With r²SCAN, we obtain for orthorhombic CuGeO3 (space group Pmma) a total magnetic moment per atom of 0.0 μB per atom.
With GGA-PBE, we obtain for DyPtAuIn (space group R-3m) (remark: 4f moments left out) a total magnetic moment per atom of 0.0 μB per atom.
With r²SCAN+rVV10, we obtain for F5ORe (space group P-1, #2) a total magnetic moment per atom of 0.0 μB per atom.
With r²SCAN+rVV10, we obtain for Br2Sn (space group P2_1/m, #11) a total magnetic moment per atom of 0.0 μB per atom.
Calculations on AgK2O8Se2 (space group C2/m, #12) with r²SCAN yield a total magnetic moment per atom of 0.0 μB per atom.
Calculations on Li2PdF4 (space group P21/c) with r²SCAN yield a total magnetic moment per atom of 0.0 μB per atom.
With r²SCAN, we obtain for Be2CoNi (space group F-43m, #216) a total magnetic moment per atom of 0.0 μB per atom.
Calculations on AgLi3O2 (space group Ibam, #72) with r²SCANh yield a total magnetic moment per atom of 0.0 μB per atom.
With r²SCAN+rVV10, we obtain for Ba2Mn4P3Sb (space group P4mm, #99) a total magnetic moment per atom of 0.0 μB per atom.
Calculations on CaCdN2Sr (space group P3m1, #156) with r²SCAN yield a total magnetic moment per atom of 0.0 μB per atom.
Calculations on Ba3Lu2O5Te (space group P4/mmm, #123) with GGA-PBE yield a total magnetic moment per atom of 0.0 μB per atom.
Calculations on GdH3O3 (space group R3c, #161) with r²SCAN+rVV10 yield a total magnetic moment per atom of 0.0 μB per atom. In experiments on GdH3O3 (P63/m), the saturation moment per atom is 0.9986 μB (powder, in a saturating field, 2 K, SQUID magnetisation).
With GGA-PBE, we obtain for SSn (space group Immm, #71) a total magnetic moment per atom of 0.0 μB per atom.
Calculations on F8MnSn (space group Cmmm, #65) with r²SCAN+rVV10 yield a total magnetic moment per atom of 0.0 μB per atom.
With r²SCAN, we obtain for O5UY2 (space group R-3m, #166) a total magnetic moment per atom of 0.2 μB per atom.
With GGA-PBE, we obtain for BHoIr3 (space group Pm-3m, #221) (remark: 4f moments left out) a total magnetic moment per atom of 0.0 μB per atom.
With r²SCAN+rVV10, we obtain for Rb2SnI (space group I-42m) a total magnetic moment per atom of 0.0 μB per atom.
Calculations on F6GeZn (space group P4_2nm, #102) with HSE yield a total magnetic moment per atom of 0.0 μB per atom.
With r²SCAN, we obtain for CrFeLuSi2 (space group P4/nmm, #129) a total magnetic moment per atom of 0.0 μB per atom.
With r²SCAN, we obtain for CaCuO2 (space group Cmcm, #63) a total magnetic moment per atom of 0.0 μB per atom.
Calculations on PrMg3 (space group Fm-3m) with r²SCAN+rVV10 (remark: 4f moments left out) yield a total magnetic moment per atom of 0.0 μB per atom.
Calculations on LaO4V (space group P6_222, #180) with r²SCAN yield a total magnetic moment per atom of 0.0 μB per atom.
With r²SCAN, we obtain for AgB2Rh5Sc2 (space group Cmmm, #65) a total magnetic moment per atom of 0.0 μB per atom.
With r²SCAN+rVV10, we obtain for ikunolite (Bi4S3) a total magnetic moment per atom of 0.0 μB per atom.
Calculations on ClO4Rb (space group I4_1/amd, #141) with GGA-PBE yield a total magnetic moment per atom of 0.0 μB per atom.
Calculations on CaCs2Sn4 (space group Cmcm, #63) with GGA-PBE yield a total magnetic moment per atom of 0.0 μB per atom.
Calculations on Hf4O13Ta2 (space group P1, #1) with HSE yield a total magnetic moment per atom of 0.0 μB per atom.
Calculations on Cs3O(CN) (space group R3c) with r²SCAN yield a total magnetic moment per atom of 0.0 μB per atom.
With GGA-PBE, we obtain for GaNb7Zr2 (space group P4/mmm, #123) a total magnetic moment per atom of 0.0 μB per atom.
With HSE, we obtain for P3Ru (space group C2/c, #15) a total magnetic moment per atom of 0.0 μB per atom.
With GGA-PBEsol, we obtain for BaRh3P3 (space group Fmmm) a total magnetic moment per atom of 0.0 μB per atom.
With r²SCAN, we obtain for Ag2TlTm (space group Fm-3m, #225) (remark: 4f moments left out) a total magnetic moment per atom of 0.0 μB per atom.